DFT results

PBEsol predicts that the TiLa2MgO6 (010) surface (space group P2_1/c) (8.4 Å thin film) has an electron affinity of 2.83 eV.
HSE06 predicts that the MgO (001) surface (space group Fm-3m) (10.6 Å thin film) has an electron affinity of 1.43 eV. When MgO (Fm-3m) is measured, the electron affinity is 1 eV.
HSE06 predicts that a 2D sheet of ScSbSe2Te (space group R3m) (layer number N = 1) (remark: doubtful) has an electron affinity of 4.64 eV.
PBE predicts that the (11-20) surface of CuPt-ordered Ga2AsSb (space group R3m) (6.3 Å film) has an electron affinity of 4.44 eV.
WC predicts that the rock-salt SrTe (110) surface (space group Fm-3m) (9.5 Å thin film) has an electron affinity of 1.92 eV. As measured, SrTe (Fm-3m) has an electron affinity of 2.4 eV (temperature dependence of conductivity and thermionic emission).
PBEsol gives the Hg3S2Se (010) surface (space group Cm) (19.0 Å thin film) an electron affinity of 5.25 eV.
HSE06@PBE gives a 2D sheet of orthorhombic GeSe (layer number N = 1) an electron affinity of 3.15 eV. As measured, GeSe (Pnma) has an electron affinity of 4.27 eV (ionisation energy less the band gap).
r2SCAN+rVV10 predicts that a 2D sheet of orthorhombic SnSe (space group Pnma) (3L) has an electron affinity of 3.59 eV. In the lab, SnSe (orthorhombic (GeS-type, Pnma)) shows an electron affinity of 4.03 eV ((100) face, photoemission plus optical absorption).
LDA gives a sheet of CrSiTe3 (space group R-3) (2 layers) an electron affinity of 4.75 eV.
PBE+D3(BJ) gives a 2D sheet of TiSSe (space group R3m) (5L) (remark: doubtful) an electron affinity of 5.81 eV.
r2SCAN predicts that the (11-20) surface of PdTeSe (space group P3m1) (3.9 Å film) has an electron affinity of 4.10 eV.
PBE gives the KO3Br (11-20) surface (space group R3m) (12.1 Å thin film) an electron affinity of 2.38 eV.